Computed values

IO2 (space group P2_1/c, No. 14) by HSE -> calculated direct band gap 2.95 eV, calculated electronic band gap Eg with SOC included 2.53 eV, calculated Eg^dir (with SOC) 2.93 eV
NaYI4 (space group P2/m, No. 10) by HSE -> calculated direct band gap 3.24 eV, calculated electronic band gap Eg with SOC included 2.89 eV, calculated Eg^dir (with SOC) 2.89 eV
FrZnGaF6 (space group Imma) by r²SCAN -> calculated direct band gap 4.69 eV, calculated electronic band gap Eg with SOC included 4.69 eV, calculated Eg^dir (with SOC) 4.69 eV
RaC2O4·H2O (space group C2/m, No. 12) by HSE -> calculated direct band gap 5.07 eV, calculated electronic band gap Eg with SOC included 4.90 eV, calculated Eg^dir (with SOC) 5.05 eV
BaIrF6 (space group R-3, No. 148) by HSE -> calculated direct band gap 2.24 eV
C2H7ClN4S (space group P2_1/c, No. 14) by HSE -> calculated direct band gap 3.96 eV, calculated electronic band gap Eg with SOC included 3.96 eV
Eu(H2PO4)2 (space group P1, No. 1) by r2SCAN+rVV10 -> calculated direct band gap 0.75 eV
K3Ag3Ta2Se8 (space group C2/c, No. 15) by HSE -> calculated direct band gap 2.68 eV, calculated electronic band gap Eg with SOC included 2.65 eV, calculated Eg^dir (with SOC) 2.65 eV
C2H6CdCl2N10 (space group P21/c) by r2SCAN+rVV10 -> calculated direct band gap 4.34 eV
NaZnAsO4·2H2O (space group P-1, No. 2) by HSE -> calculated direct band gap 5.33 eV, calculated electronic band gap Eg with SOC included 5.28 eV
AlTiO3 (space group P1, No. 1) by HSE -> calculated direct band gap 2.34 eV
Rb2Ni3Se4 (space group Fmmm, No. 69) by HSE -> calculated direct band gap 2.08 eV, calculated electronic band gap Eg with SOC included 1.74 eV
LiAcRuH6 (space group P-6m2, No. 187) by HSE -> calculated direct band gap 1.34 eV, calculated electronic band gap Eg with SOC included 0.89 eV, calculated Eg^dir (with SOC) 1.28 eV
YGaSe2 (space group R-3m, No. 166) by HSE -> calculated direct band gap 1.86 eV, calculated electronic band gap Eg with SOC included 0.86 eV
CsNaBe2F6 (space group C2/c, No. 15) by HSE -> calculated direct band gap 9.08 eV, calculated electronic band gap Eg with SOC included 9.07 eV
MoSeS3Cl (space group P-1, No. 2) by r2SCAN+rVV10 -> calculated direct band gap 1.85 eV
Cs2K2B10O17 (space group C2/c) by HSE -> calculated direct band gap 6.38 eV, calculated electronic band gap Eg with SOC included 6.35 eV
KPb2F5 (space group Cmcm, No. 63) by HSE -> calculated direct band gap 4.97 eV, calculated electronic band gap Eg with SOC included 4.58 eV, calculated Eg^dir (with SOC) 4.59 eV
NiSO4 (space group P2_1/m, No. 11) by HSE -> calculated direct band gap 5.30 eV
C14H10BrNO2 (space group P-1, No. 2) by HSE -> calculated direct band gap 4.76 eV, calculated electronic band gap Eg with SOC included 4.54 eV
CdWF6 (space group C2/m, No. 12) by HSE -> calculated direct band gap 2.12 eV
CsRb3Ag2Sb2 (space group Pm, No. 6) by HSE -> calculated direct band gap 1.70 eV, calculated electronic band gap Eg with SOC included 1.68 eV, calculated Eg^dir (with SOC) 1.68 eV
Mg4(CN2)N2 (space group Pnma, No. 62) by HSE -> calculated direct band gap 3.23 eV, calculated electronic band gap Eg with SOC included 3.23 eV
GeSeBr2 (space group Pnna, No. 52) by HSE -> calculated direct band gap 3.04 eV, calculated electronic band gap Eg with SOC included 2.95 eV
Ta2Pt3Se8 (space group Pbam) by HSE -> calculated direct band gap 1.31 eV, calculated electronic band gap Eg with SOC included 1.14 eV, calculated Eg^dir (with SOC) 1.21 eV
C11H12N2S (space group P-1) by HSE -> calculated direct band gap 4.39 eV, calculated electronic band gap Eg with SOC included 4.34 eV
NaCdPO4 (space group Pnma, No. 62) by HSE -> calculated direct band gap 4.90 eV, calculated electronic band gap Eg with SOC included 4.89 eV
FrHg3F7 (space group C2/m) by HSE -> calculated direct band gap 3.11 eV, calculated electronic band gap Eg with SOC included 2.81 eV, calculated Eg^dir (with SOC) 3.01 eV
GeP (space group Cmc2_1, No. 36) by HSE -> calculated direct band gap 1.75 eV, calculated electronic band gap Eg with SOC included 1.40 eV; vs measured: GeP (C2/m): band gap 0.9 eV
SrCa2HgF8 (space group Pmmm, No. 47) by HSE -> calculated direct band gap 5.29 eV, calculated electronic band gap Eg with SOC included 5.10 eV, calculated Eg^dir (with SOC) 5.10 eV
BiSeCl (space group Pnma, No. 62) by HSE -> calculated direct band gap 2.54 eV, calculated electronic band gap Eg with SOC included 1.83 eV, calculated Eg^dir (with SOC) 1.83 eV
Bi2Cu2HfO4S2 (space group I4/mmm, No. 139) by HSE -> calculated direct band gap 1.76 eV, calculated electronic band gap Eg with SOC included 1.03 eV, calculated Eg^dir (with SOC) 1.35 eV